Crystal  Space group  System  Functional  Remark  Result  observed
hexagonal molybdenum ditelluride (MoTe2)  No. 194  (0001) surface, against: TiO2  HSE06, as a correction to r2SCAN+rVV10  -  HSE06 ionization potential 4.92 eV; E_vac − EC (HSE06) 3.82 eV  ionisation energy 4.9 eV ((0001) face, photoemission); MoTe2 (P63/mmc): electron affinity 4.14 eV (film, 5.6 nm, UPS valence edge combined with the Tauc gap)
HgBeO2  I-4m2  (110) surface  HSE06, as a correction to r2SCAN+rVV10  -  HSE06 ionization potential 6.83 eV; E_vac − EC (HSE06) 4.66 eV  -
tetragonal Cs2GaAlTe4 (110) surface  No. 121  -  HSE06, as a correction to r2SCAN+rVV10  -  HSE06 ionization potential 3.31 eV; E_vac − EC (HSE06) 1.21 eV  -
monoclinic InSbO2F4 (001) surface  No. 14  -  HSE06, as a correction to r2SCAN+rVV10  from the mean of two faces 0.7 eV apart  HSE06 ionization potential 9.83 eV; E_vac − E_CBM (HSE06, most stable face) 6.26 eV  -